First-principles data

Formula  Symmetry  Case  experiment  Method  Result
La2Pd3Si  Pmm2, no. 25  -  -  r2SCAN  imaginary part of the interband dielectric function at 3 eV 12; imaginary part of the interband dielectric function at 5 eV 7.1
Mg3Ru2IrSn3  P-62m  99Ru Mössbauer spectrum  -  r2SCAN  Ru IS vs. Ru metal -0.63 mm/s; Ru quadrupole interaction eQV_zz 0.39 mm/s; V_zz(Ru) 4.97 ×10²¹ V/m²; η_Q(Ru) 0.00
C11H15NO5  P-1, no. 2  -  -  r2SCAN+rVV10  m*_h,b 1.7 m0
Mg2Pd2Sn  Immm, no. 71  -  -  r2SCAN  average Bader charge of Mg 1.58 e; average Bader charge of Pd -1.48 e; average Bader charge of Sn -0.20 e
MoRhIr6  P-6m2, no. 187  -  -  r2SCAN  computed energy gap including spin-orbit interaction 0.00 eV
WCrRh6  P4/mmm, no. 123  -  -  r2SCAN  size of the spin moment per chromium atom with spin-orbit interaction included 2.81 μB; size of the spin moment per rhodium atom with spin-orbit interaction included 0.16 μB; spin contribution to the total magnetic moment with SOC 2.00 μB per formula unit
hexagonal Eu2O3  -  -  Eu2O3 (cubic, Ia-3): band gap = 4.9 eV (powder, O K-edge XANES and K-alpha XES)  HSE06  computed minimum direct band gap 3.03 eV
K4Np3PuS8  R-3m, no. 166  -  -  r2SCAN+rVV10  magnetization 0.46 T
Zr2FePt3Si4  P-4m2, no. 115  -  -  r2SCAN  magnetic moment 0.1 Bohr magnetons per atom
Rb4SrCl6  R-3c, no. 167  -  -  r2SCAN+rVV10  electron effective mass m* 0.45 m0
HfIrGa  P-62m, no. 189  -  -  r2SCAN  Ga 4p electron count per atom (filled states) 2.4; DOS-weighted average of E − E_F over occupied Ga 4p states -3.43 eV
RbNa2TlBr6  R3, no. 146  -  -  r2SCAN+rVV10  electron effective mass for density of states calculations 1.0 m0; N_c at room temperature 2.6e+19 cm⁻³; splitting between the lowest and second-lowest conduction bands 3.71 eV; hole effective mass m_p* 6.7 m0; hole DOS effective mass 16 m0; VB effective density of states at room temperature 1.6e+21 cm⁻³